r²SCAN+rVV10 run on W3SeS in Cmcm finished: volume = 17.4 Å³/atom
PET-OMat-S (machine-learned potential) run on Hf2PdSi2 in C2/m finished: volume = 16.7 Å³/atom
DFT-HSE06 run on TaLaO4 in P2/c finished: volume = 13.7 Å³/atom; vs measured: TaLaO4 (Cmc21): volume 13.61 Å³/atom (diffraction)
DFT-r2SCAN run on RuCaBa2O6 in Fm-3m (remark: not the ground state) finished: volume = 14.5 Å³/atom
r²SCAN+rVV10 run on Zr3NbS8 in R-3m finished: volume = 22.3 Å³/atom
SOGGA11 run on Ag2CoNb4 in Cmmm finished: volume = 16.9 Å³/atom
DFT-PBEsol run on Zr6GeBi2 in P-62m finished: volume = 22.0 Å³/atom
DFT-PBEsol run on Ir5Cr in P-62m finished: volume = 13.6 Å³/atom
PET-MAD-S 1.6 (machine-learned potential) run on Al5YN6 in P2/m finished: volume = 9.3 Å³/atom
HISS run on IrGeP in Pmn2_1 finished: volume = 15.5 Å³/atom
DFT-PBEsol run on Sn4YLa3 in Cm finished: volume = 29.9 Å³/atom
r²SCAN+D4 run on LaCuO3 in P21/c finished: volume = 14.8 Å³/atom; vs measured: LaCuO3 (P4/mmm): volume 11.59 Å³/atom (diffraction)
DFT-r2SCAN run on Co2Ru10Mo3Ta in I4/mmm finished: volume = 13.8 Å³/atom
MACE-MPA-0 (machine-learned potential) run on RuMgO4 in P2/c finished: volume = 11.2 Å³/atom
DFT-HSE06 run on RuOsZr8 in P-1 finished: volume = 20.7 Å³/atom
PET-OMat-S (machine-learned potential) run on BaLi2SiSTe3 in Cm finished: volume = 30.1 Å³/atom
PET-OMat-S (machine-learned potential) run on Ni2CoW in I4/mmm finished: volume = 11.8 Å³/atom
DFT-PBEsol run on BaSrSnTiO6 in F-43m finished: volume = 12.9 Å³/atom
optB88-vdW run on tetragonal TiBaO3 in P4mm finished: volume = 13.4 Å³/atom; vs measured: volume 12.86 Å³/atom (diffraction)
PET-OMat-S (machine-learned potential) run on Sn8GaTlZn6Ba4 in I-42m finished: volume = 27.5 Å³/atom
DFT-r2SCAN run on MoP2 in Cmc2_1 finished: volume = 14.8 Å³/atom
r²SCAN+D3(BJ) run on InAlTe3 in R3m finished: volume = 29.0 Å³/atom
DFT-r2SCAN run on monoclinic AlNbO4 in C2/m finished: volume = 11.7 Å³/atom
DFT-r2SCAN run on stannite SnHgCu2Se4 finished: volume = 24.7 Å³/atom; vs measured: volume 24.25 Å³/atom (diffraction)